Simulation summary

1. YAl3N4 [Cmc21]: DFT-r2SCAN calculated band gap 1.24 eV
2. orthorhombic O3ScY [Ibca]: r²SCAN+rVV10 bulk modulus 165 GPa
3. monoclinic Mg5MnO8V2 [Pm]: r²SCAN+U formation energy -2.67 eV per atom
4. orthorhombic CuFe2O4 [Imma]: r²SCAN+U magnetisation 0.00 T, lead of parallel spins over the best other order -185 meV per magnetic atom [experiment: CuFe2O4 (phase not stated): saturation magnetisation 0.17 T (saturation)]
5. Cs2NiCoO4 [P-1]: r²SCAN+U bulk modulus 65 GPa
6. cubic BCo2Pd6 [Fm-3m]: DFT-r2SCAN density 10.19 g/cm³, energy above competing phases 79 meV/atom, cohesive energy 4.55 eV/atom, states at Fermi level 0.17 per eV per atom
7. ZnPtS2 [P42/mmc]: DFT-r2SCAN net magnetic moment 0.00 μB per atom
8. cubic Ni7O8 [Fm-3m]: r²SCAN+U density 6.27 g/cm³, energy above competing phases -15 meV/atom
9. BaLaMn2O5 [P4/nmm]: r²SCAN+U volume 13.9 Å³ per atom
10. tetragonal LiTa5Tm [P4mm]: DFT-r2SCAN (remark: 4f moments left out; the magnetic order is undecided) net magnetic moment 0.06 μB per atom
11. tetragonal Al2La [I4_1/amd]: DFT-r2SCAN density 4.15 g/cm³, energy above competing phases 37 meV/atom, cohesive energy 4.21 eV/atom, states at Fermi level 0.71 per eV per atom [experiment: Al2La (Fd-3m): density 4.74 g/cm³ (X-ray density)]
12. rhombohedral CoNiO3 [R3]: r²SCAN+U formation energy -1.04 eV per atom
13. TiCu3Au2 [P-1]: DFT-r2SCAN volume 14.3 Å³ per atom
14. monoclinic N3Nd2Zr3 [P2_1/m]: DFT-r2SCAN volume 17.5 Å³ per atom
15. CoRuWTe6 [Pnma]: r²SCAN+rVV10 density 8.86 g/cm³, energy above competing phases 126 meV/atom, cohesive energy 4.01 eV/atom, states at Fermi level 0.26 per eV per atom
16. Mo3Fe3CH2 [Fd-3m]: DFT-r2SCAN shear modulus 104 GPa, Young's modulus 270 GPa
17. triclinic O4Se2TeZn3 [P1]: r²SCAN+rVV10 calculated band gap 0.92 eV
18. rhombohedral O3OsTl [R-3]: r²SCAN+rVV10 net magnetic moment 0.00 μB per atom
19. GdIn2O4 [P63cm]: DFT-r2SCAN net magnetic moment 0.00 μB per atom
20. CaV4O9 [P4/n]: r²SCAN+U (remark: the magnetic order is undecided) net magnetic moment 0.00 μB per atom
21. orthorhombic C6Fe2MnY3 [Amm2]: DFT-r2SCAN shear modulus 99 GPa, Young's modulus 244 GPa
22. hexagonal NaPZn(0001) surface [P6_3/mmc]: DFT-r2SCAN surface energy 0.50 J/m²
23. monoclinic CaCuS2Sn [Pm]: DFT-r2SCAN energy above competing phases 41 meV/atom
24. Zn2InCrS5 [Pm]: r²SCAN+rVV10 formation energy -0.91 eV per atom
25. orthorhombic CuNi4Se5 [Pmma]: r²SCAN+rVV10 largest atomic moment 1.10 μB, magnetisation 0.00 T, size of the spin polarisation at Fermi level 0.00 %
26. orthorhombic Ge2O5Ti2 [Pmm2]: r²SCAN+U volume 13.1 Å³ per atom
27. triclinic C5H4 [P1]: r²SCAN+rVV10 formation energy -0.09 eV per atom
28. monoclinic MoO5Si [Cc]: r²SCAN+rVV10 volume 12.9 Å³ per atom
29. trigonal Nb7S8(01-11) surface [P3m1]: DFT-r2SCAN surface energy 1.00 J/m²
30. beta-O2Te: r²SCAN+D4 highest zone-centre line's slope with pressure 0.84 cm⁻¹ per GPa, highest zone-centre line's Grüneisen parameter 0.04, highest Raman-active line's slope with pressure -0.78 cm⁻¹ per GPa, least Grüneisen parameter of a zone-centre line above 50 cm⁻¹ -0.34, bulk modulus under hydrostatic pressure 32 GPa, highest vibration at Γ, without the longitudinal shift 758 cm⁻¹ [experiment: O2Te (P43212): highest zone-centre phonon 786 cm⁻¹ (single crystal, 85 K, Raman scattering)]
31. hexagonal Ca2MgO3 [P6_3/mmc]: DFT-r2SCAN formation energy -2.95 eV per atom
32. orthorhombic CoIn3Ni [C222]: DFT (LDA) density 9.15 g/cm³, energy above competing phases 69 meV/atom, states at Fermi level 0.92 per eV per atom